compound  space group  system  method  remark  result  expt.
ZnCo2S4  Fd-3m  +3% uniaxial strain along [001]  PBEsol  -  strain-induced change in total energy 5.199 meV per atom; tension-positive uniaxial stress 3.816 GPa  -
Pt<sub>2</sub>GeSi  P4/mmm, tetragonal  P = 4 GPa  PBE  -  electronic density of states near the Fermi level (within about 0.2 eV) 0.502 states/eV per atom; average v<sub>F</sub> 6.431 10⁵ m/s  -
Mg<sub>3</sub>CdF<sub>8</sub>  Pmmm, orthorhombic  -  SevenNet-l3i5+D3(BJ) (machine-learned potential)  without LO-TO splitting  highest optical phonon frequency at Γ 557 cm^-1  -
Ni<sub>2</sub>CuAg  F-43m, cubic  with the lattice vectors of Ni<sub>2</sub>CuSn  r2SCAN+rVV10  -  electronic density of states near the Fermi level (within about 0.2 eV) 1.056 states/eV per atom; average v<sub>F</sub> 2.248 10⁵ m/s; DOS spin polarization near E<sub>F</sub> -68.27 %; maximum atom-resolved spin moment 0.559 μB  -
LaOF  R-3m, rhombohedral  with the lattice vectors of YOF  PBEsol  -  nearest-neighbor distance averaged over all atoms 2.299 Å; average nearest-neighbor distance at the 8-coordinate La site 2.330 Å  -
Cu3Au-type Pd<sub>3</sub>Sn  -  +1% [111] uniaxial strain  MACE-MPA-0+D3(BJ) (machine-learned potential)  -  volume 16.1 A^3/atom  unstrained Pd3Sn (Pm-3m): volume 15.71 Å³/atom (diffraction)
ZrVSi2  Pmmm  -  optB88-vdW  doubtful: it includes the strain energy of another functional's geometry  enthalpy of formation -0.24 eV/atom  -
TaWMo<sub>2</sub>Se<sub>8</sub>  P-6m2, hexagonal  under biaxial strain of -2.4% in the (0001) plane  PBE+D3(BJ)  -  lattice parameter a 3.238 Å; c 25.62 Å; ρ<sub>calc</sub> 8.485 g/cm³; nearest-neighbor distance averaged over all atoms 2.532 Å; shortest bond length from Mo to its first coordination sphere 2.520 Å; maximum first-shell bond length around molybdenum 2.520 Å  -
AuCu3-type YIn<sub>3</sub>  -  -  PBEsol  -  enthalpy of formation -0.51 eV/atom  -
K<sub>2</sub>TaNbO<sub>6</sub>  R3m, rhombohedral  -  LDA  -  enthalpy of formation -3.01 eV/atom  -
AgGaMnO4  Cmcm  -  PBE+U  -  enthalpy of formation -1.49 eV/atom  -
In3Br2I  P-6m2  -  PBEsol  -  lowest optical-branch frequency at the BZ center (negative for an imaginary mode) 37.20 cm^-1  -
TaMoO4  P21/c  -  vdW-DF-cx  doubtful: it includes the strain energy of another functional's geometry  enthalpy of formation -2.41 eV/atom  -
Al4P2AsSb  P-42m  -  GFN1-xTB (tight binding)  -  single-crystal elastic constant C44 23.96 GPa; Poisson's ratio (Voigt–Reuss–Hill average) 0.327; Vickers hardness H<sub>V</sub> from an empirical formula 3.577 GPa; v<sub>L</sub> (polycrystal) 5.191 km s⁻¹; transverse elastic wave velocity in the polycrystal 2.630 km s⁻¹; θ<sub>D</sub>^el 312.2 K  -
AlRe3  Fm-3m  -  LDA  -  volume 14.1 A^3/atom  -
Mg<sub>4</sub>HfSnO<sub>8</sub>  C2/m, monoclinic  -  MACE-MPA-0 (machine-learned potential)  without LO-TO splitting  highest optical phonon frequency at Γ 644 cm^-1  -
SbI<sub>3</sub>  P6<sub>3</sub>, hexagonal  -3.6% strain along [11-20], no Poisson relaxation  GLLB-SC  -  directionally averaged hole effective mass (harmonic mean) 2.344 m0  -
CdSnO2  P4mm  -  PBE+D3(BJ)  -  ρ<sub>calc</sub> 6.484 g/cm³; nearest-neighbor distance averaged over all atoms 2.207 Å; c 4.351 Å; average nearest-neighbor distance at the 4-coordinate Cd site 2.231 Å  -
ScYAl<sub>2</sub>O<sub>6</sub>  P-3m1, trigonal  P = 2.5 GPa  PBE  -  volume 11.2 A^3/atom  -
ScPtAgGa  F-43m, cubic  -  optB88-vdW  -  electronic density of states near the Fermi level (within about 0.2 eV) 0.400 states/eV per atom; average v<sub>F</sub> 5.998 10⁵ m/s  -
AgPS<sub>3</sub>  C2/m, monoclinic  -  PBE  -  lattice parameter a 10.96 Å; unit cell dimension b 7.298 Å; c 7.753 Å; ρ<sub>calc</sub> 3.081 g/cm³; nearest-neighbor distance averaged over all atoms 2.164 Å; β (conventional cell) 125.2 deg  a = 11.21, b = 6.998 Å (X-ray diffraction, on the paper's own axes)
Pt4B3  C2/c  -  revTPSS  -  electronic density of states near the Fermi level (within about 0.4 eV) 0.235 states/eV per atom  -
Fe<sub>2</sub>Pt<sub>3</sub>Ni<sub>3</sub>  P4mm, tetragonal  -  PBEsol  -  net spin moment 1.14 μB/atom  -
Ti<sub>8</sub>C<sub>5</sub>  R-3m, rhombohedral  under biaxial strain of -2.4% in the (0001) plane  PBE  -  ε<sub>⊥</sub> (normal to the (0001) plane) 1.323 %  -